First-principles data

Sr2YNbO6 [P21/c], (112) surface
functional: r²SCAN
surface energy: 1.18 J/m²

AlMo$_{3}$Si$_{2}$(NH)$_{2}$(OH)N$_{6}$ [Cm], scheme: MBD-FI, parts: layers
functional: HSE06 without dispersion (on r2SCAN+D4's structures)
exfoliation energy in HSE06 without a dispersion term: 67.5 meV/Å²

ordered Hf$_{0.5}$Ti$_{0.5}$Ga$_{2}$(116) slab [I-4m2]
functional: r²SCAN
adsorption energy of whole N2 in r2SCAN: -0.93 eV

NiMnAl$_{4}$O$_{9}$ [Cc]
functional: r2SCAN+U
remark: the magnetic order is undecided
largest atomic moment: 2.60 μB
magnetisation: 0.09 T
lead of parallel spins over the best other order: -22 meV per magnetic atom

Zr$_{2}$MoO$_{6}$ [P-1]
functional: r2SCAN+U
density: 6.08 g/cm³
energy above competing phases: 74 meV/atom

Sr$_{2}$SiS$_{4}$ [P2$_{1}$/m]
functional: evGW0 from r2SCAN
least direct gap by evGW0: 5.16 eV
measured: band gap = 4.35 eV (monoclinic P21/m, powder, diffuse reflectance)

Cd$_{3}$(CO$_{3}$)$_{2}$ [P-1]
functional: r²SCAN
volume: 14.2 Å³ per atom

MgZr$_{12}$Al$_{3}$ [P-6m2]
functional: r²SCAN
density: 5.81 g/cm³
energy above competing phases: 26 meV/atom
cohesive energy: 5.26 eV/atom
states at Fermi level: 0.98 per eV per atom

CaAl$_{2}$As$_{2}$ [P6$_{3}$/mmc]
functional: r2SCAN+rVV10
formation energy: -0.82 eV per atom

BaAgCuGeS4 [I-4]
functional: HSE
magnetic moment: 0.00 μB per atom

BaNi$_{5}$Ga$_{3}$(0001) slab [P-6m2], spin-paired calculation
functional: r²SCAN
work function: 1.79 eV

1T-Sc$_{2}$CCl$_{2}$ [P-3m1], H$_{i}$
functional: the study of a defect (r2SCAN+rVV10, against HSE06's band edges)
defect's formation energy in mid-gap, under the growth that favours it: 0.31 eV

CaMnAlO$_{4}$ [Pnma]
functional: r2SCAN+U
bulk modulus: 174 GPa

WMn$_{4}$Ge$_{4}$ [I4/m]
functional: r²SCAN
shear modulus: 24 GPa
Young's modulus: 61 GPa

Rb$_{5}$Ce$_{2}$GdS$_{8}$ [Cm]
functional: HSE
theoretical band gap: 2.17 eV

LaPdAsO [P4/nmm]
functional: r²SCAN
formation energy: -2.08 eV per atom

Sn4SF6 [R3]
functional: r2SCAN+rVV10
formation energy: -2.04 eV per atom

Ni3Ga2Ge [P-6m2]
functional: r²SCAN
bulk modulus: 152 GPa

PaGe [Fm-3m]
functional: r²SCAN
shear modulus: 55 GPa
Young's modulus: 141 GPa

Al$_{2}$GeO$_{5}$ [Cc]
functional: r²SCAN
magnetic moment: 0.00 μB per atom

ordered AcAs$_{0.25}$P$_{0.75}$(210) slab [Pm-3m]
functional: r2SCAN+rVV10
surface energy: 1.09 J/m²

Mn$_{5}$Si$_{3}$ [P6$_{3}$/mcm]
functional: HSE
remark: the magnetic order is undecided
magnetic moment: 2.08 μB per atom

Co4GeP3 [P21/m], (001) surface
functional: r²SCAN
adsorption energy of whole H2 in r2SCAN: -0.36 eV

ZnNi$_{4}$O$_{8}$ [R-3m]
functional: HSE
largest atomic moment: 1.70 μB
magnetisation: 0.00 T
lead of parallel spins over the best other order: -8 meV per magnetic atom